Calculated properties

r²SCAN+rVV10 gives the (101) surface of MoAs2Se in P-1 a surface energy σ of 0.7 J m⁻².
DFT-r2SCAN gives CaTi2O5 in Pnma a net spin moment of 0.0 μB/atom.
derived from a search for surface states (r²SCAN) gives Mg6SbPN2 in Fm-3m (remark: the crystal distorts in a learned potential) a semilocal E<sub>g</sub>(surface)/E<sub>g</sub>(bulk) of 78 %.
DFT-r2SCAN predicts that Al1 B6 Gd1 Na1 O18 Sr4 Y1 in P1, no. 1 (remark: the magnetic order is undecided) has a largest atomic magnetic moment of 6.90 μ_B, a magnetisation μ<sub>0M</sub> of 0.22 T and an energy by which FM order is favored over the best competing order of 0.0 meV per magnetic atom.
DFT-r2SCAN predicts that the (01-12) surface of Lu3As5O12 in R3 (remark: perhaps lowered by a distortion) has a surface energy σ of 0.8 J m⁻².
DFT-r2SCAN predicts that L12 Mn<sub>3</sub>Ge in Pm-3m, no. 221 has a net spin moment of 0.0 μB/atom. Experiment gives Mn3Ge (D0_22, I4/mmm) a saturation moment per atom of 0.23 μB (298 K, composition Mn3.4Ge).
DFT-r2SCAN gives Ba1 La3 Sb3 in R3c, no. 161 a formation enthalpy of -1.3 eV atom⁻¹.
r²SCANh predicts that Ag1 O48 Ta16 Zn7 in C2/m, no. 12 has a volume of 12 Å³ per atom.
r²SCAN+rVV10 gives Ba5Ti3O10(O2) in P4/nmm a B<sub>0</sub> of 110 GPa.
DFT-HSE06 predicts that CoBe4Al in F-43m has a calculated E<sub>g</sub> (direct) of 0.97 eV.
r²SCAN+U gives mercury(II) metavanadate in C2/m, no. 12 a volume of 13 Å³ per atom. Experiment gives HgV2O6 (Pbca) a volume of 11.69 Å³/atom (293 K, diffraction).
DFT-r2SCAN gives P11 Pd12 S13 in P1, no. 1 a net spin moment of 0.0 μB/atom.
DFT-r2SCAN gives Al1 Cr1 O4 Zn1 (001) in P4<sub>1</sub>22, no. 91 a surface energy σ of 1.7 J m⁻².
DFT-r2SCAN predicts that the (112) surface of Sc5Zr2Ta3Os10 in C2/m has a surface energy σ of 3.0 J m⁻².
DFT-HSE06 predicts that Cd14 Ge1 Se16 in I-42m, no. 121 has a calculated bandgap of 1.3 eV.
r²SCAN+rVV10 predicts that Ca2 Cl5 Rb1 in C2/m, no. 12 has a volume of 35 Å³ per atom.